Simulation summary

Within HSE06+D3(BJ), Pd3TaTeSe7 (#6) (-1.2% axial strain in the [001] direction) is found to have a calculated band-gap energy of 0.00 eV.
Within HISS, TlIrS2 (#194) is found to have a calculated band-gap energy of 0.71 eV.
Within DFT (LDA), Ir2Cu3Al3 (#156) (biaxial ε∥ = +1%, (0001) plane) is found to have a V/N of 14.0 Å³ per atom.
Ti6Y2N (P-3m1) (at 1.5 GPa) was studied in DFT (r2SCAN), where its ΔV/V equals -1.793 %.
Within DFT (r2SCAN), MgLa2CoC (#123) is found to have a V/N of 21.9 Å³ per atom.
Co5NiCu (#107) was studied in DFT (PBEsol), where its cell length a equals 2.448 Å, its length of lattice vector c equals 24.61 Å, its density equals 9.388 g/cm^3 and its ⟨dNN⟩ equals 2.434 Å.
In experiments on Cu2NiSn (Fm-3m) at ambient pressure, the volume is 13.26 Å³/atom (diffraction). Cu2NiSn (#160) (under 10 GPa pressure) was studied in hybrid DFT (HSE06), where its V/N equals 12.9 Å³ per atom.
AlTeS (P21/c) was studied in DFT (r2SCAN), where its shortest S–neighbor distance in the first coordination shell equals 2.413 Å and its maximum distance from S to its first-shell neighbors equals 2.424 Å.